Calculated properties

## Pt-Al compound Pt₂Al (Pnma, #62)
r²SCAN results
average volume per atom: 14.6 Å3/atom

## Li2MgTiO4 (I-4m2)
MACE-MPA-0 (machine-learned potential) results
average volume per atom: 9.3 Å3/atom

## Se4 Te1 Zr1 (C2/m, #12)
rVV10 results
average volume per atom: 27.5 Å3/atom

## Ti-Ru-Ni-Pt compound TiRuNiPt (Pmmm, #47)
MACE-MPA-0 (machine-learned potential) results
average volume per atom: 13.9 Å3/atom

## ilmenite FeTiO₃
SevenNet-l3i5 (machine-learned potential) results
average volume per atom: 10.9 Å3/atom
observed: volume 10.53 Å³/atom (diffraction)

## ZrS₂ (zirconium sulfide) (R-3m, #166)
rVV10 results
average volume per atom: 23.3 Å3/atom

## Cu₂SnP₂ (copper tin phosphide) (P-3m1, #164)
SevenNet-0 (machine-learned potential) results
average volume per atom: 17.3 Å3/atom

## Li-Tb-Bi compound Li₃TbBi₂ (P-3m1, #164)
r²SCAN results
average volume per atom: 22.9 Å3/atom
observed: volume 22.48 Å³/atom (200 K, diffraction)

## Pd-Ga-Al-Cd compound Pd₆Ga₆AlCd₂ (R-3, #148)
GGA-PBEsol results
average volume per atom: 16.8 Å3/atom

## V3Mo8 (C2/m)
r²SCAN results
average volume per atom: 14.9 Å3/atom

## HfVGa (P4/nmm)
GGA-PBEsol results
average volume per atom: 16.4 Å3/atom

## LiAgLu₂Te₄ (lithium silver lutetium telluride) (P2/m, #10)
PET-MAD-S 1.6 (machine-learned potential) results
average volume per atom: 27.7 Å3/atom

## Nb-W compound NbW₃ (Fm-3m, #225)
PET-OMAD-S (machine-learned potential) results
average volume per atom: 16.1 Å3/atom

## As1 N1 V3 (Cmcm, #63)
PET-OMAD-S (machine-learned potential) results
average volume per atom: 11.6 Å3/atom

## Mg4NiRhCo2Sb4 (I222)
r²SCAN results
average volume per atom: 18.7 Å3/atom

## Ta-Mn-Al compound TaMn₄Al₃ (P4/mmm, #123)
GGA-PBEsol results
average volume per atom: 12.8 Å3/atom